formula  space group  case  functional  remark  result  experimental value
GdCu4In  F-43m  neutral Gd vacancy, 24-atom cell  DFT (PBEsol)  -  calculated energy gap between occupied and unoccupied states 0.000 eV  -
monoclinic pentatungsten trisilicide  C2/c  Ag on the W site (15-fold site), 1 out of 20  DFT (r2SCAN)  -  length of lattice vector b 9.623 Å; c 4.972 Å; average distance from the dopant site to its 15 nearest neighbors 2.904 Å; change in average atomic volume 0.656 %  -
D019 Mn₃Ge  -  Sc on the Mn site, 1 out of 18  DFT (PBEsol)  -  substitutional energy 0.21 eV  -
orthorhombic Sr₂Ni₃RuGe₄  C222  -  SOGGA  -  heat of formation -0.54 eV/atom  -
MgNi2AsO6  R3  neutral Ni vacancy (site 2 of 2), 40-atom cell, from the pure elements  DFT (PBEsol)  -  formation energy E_f 1.82 eV  -
monoclinic CaLa₃Rh₄Sn₈  Cm  -  PET-OMat-S (machine-learned potential)  -  Hill shear modulus 26.09 GPa; polycrystalline Young's modulus (Hill) 69.51 GPa; highest Gamma-point phonon wavenumber of the calculated cell 176.5 cm^-1; energy of mixing ΔE_mix (reference states: CaRhSn₂ and LaRhSn₂, both in space group Cmcm) -0.617 meV/atom; νH 0.332; longitudinal acoustic velocity (polycrystalline average) 3.613 km/s  -
rhombohedral BaAgF₆(11-20) surface  R-3m  film 11.3 angstroms in thickness  DFT (r2SCAN)  -  electronic DOS in a window of about ±0.2 eV centered on the Fermi energy 0.433 states/eV per atom  -
triclinic Sc₅SbTe₅  P-1  neutral missing Te atom (site 1 of 3), calculated in a cell of 33 atoms  DFT (PBEsol)  -  electronic DOS in a window of about ±0.4 eV centered on the Fermi energy 0.565 states/eV per atom  -
monoclinic Si₂GeO₆  C2  -  MACE-MPA-0 (machine-learned potential)  -  atomic volume 13.6 Å3/atom  -
triclinic Ge₈S₃SeTe₄  P1  B on the Ge site (site 2 of 8), 1 out of 16  hybrid DFT (HSE06)  -  calculated energy gap between occupied and unoccupied states 0.146 eV; total spin moment per cell 1 μB; maximum site-projected spin moment 0.370 μB  -
CaSO4  P6422  Y substituting for Ca, 1 in 6  DFT (PBEsol)  -  calculated widest band gap in the vicinity of the Fermi level 5.597 eV; calculated energy gap between occupied and unoccupied states 0.000 eV  -
monoclinic Lu₄Co₂Sn₅  C2/m  -  DFT (r2SCAN)  -  average distance from Lu to its 10 nearest neighbors 3.168 Å  -
hexagonal Zr₄InSiC₂  P-6m2  neutral missing Zr atom (site 2 of 2), supercell size: 32 atoms, reference: pure elements  r²SCAN+SOC  -  formation energy E_f 5.07 eV  -
rhombohedral AuCu₂Sn₃(11-20) surface  R-3  film 3.6 angstroms in thickness  optB88-vdW  doubtful: it includes the strain energy of another functional's geometry  surface energy σ 0.84 J m-2  -
monoclinic tritin tetroxide  P2₁/c  -  r²SCAN+rVV10  -  calculated widest band gap in the vicinity of the Fermi level 2.080 eV; calculated energy gap between occupied and unoccupied states 2.080 eV  Sn3O4 (P21/c): band gap = 2.46 eV (powder, nanostructure, UV-vis diffuse reflectance)
orthorhombic Rh₂ZnB(110) surface  Cmcm  film 11.2 angstroms in thickness  DFT (r2SCAN)  -  WF 4.19 eV  -